HSE06 predicts that the (110) surface of zinc-blende mercuric telluride (4.7 Å thick layer) has a calculated band gap E_g of 1.92 eV. In experiments on bulk HgTe (F-43m), the band gap is 0 eV (a semimetal, at an unstated temperature).

LDA (VWN) predicts that a (010)-oriented film of tungsten molybdenum silicide WMoSi4 (t_film ≈ 8 Å, surface ∥ parent {001}_tet) (remark: doubtful) has an average DOS within approximately ±0.2 eV of the Fermi level of 0.494 states/eV per atom.

revPBE+D3(BJ) predicts that N2SiSr (Cmce) (remark: doubtful: it includes the strain energy of another functional's geometry) has a formation enthalpy of -1.35 eV per atom.

PBEsol predicts that the (110) surface of Cl3HRb4 (P4/mmm) (16.2 Å thick layer) has a CBM depth below vacuum of 0.94 eV.

PBE gives Au4N3F3 (C2) a wavenumber of the lowest-lying optical phonon at the Brillouin zone centre (negative if imaginary) of -152.8 1/cm.

PBEsol predicts that a (010)-oriented film of Pb-Bi compound PbBi (thickness: approx. 13 Å, indexing: ordered cell, substitution: In for outermost Pb) has a mean nearest-neighbour (NN) spacing of 3.256 Å, an out-of-plane distance between the outermost atoms of 11.73 Å and a d_NN between a substituted site and the rest of the film of 3.236 Å.

PBE+D3(BJ) predicts that the cadmium mercury iodide CdHgI4 (P-4m2) has a bulk elastic modulus of 14 GPa.

HSE06 gives the (11-20) surface of GaAlNP (P3m1) (3.5 Å film) a CBM depth below vacuum of 2.86 eV.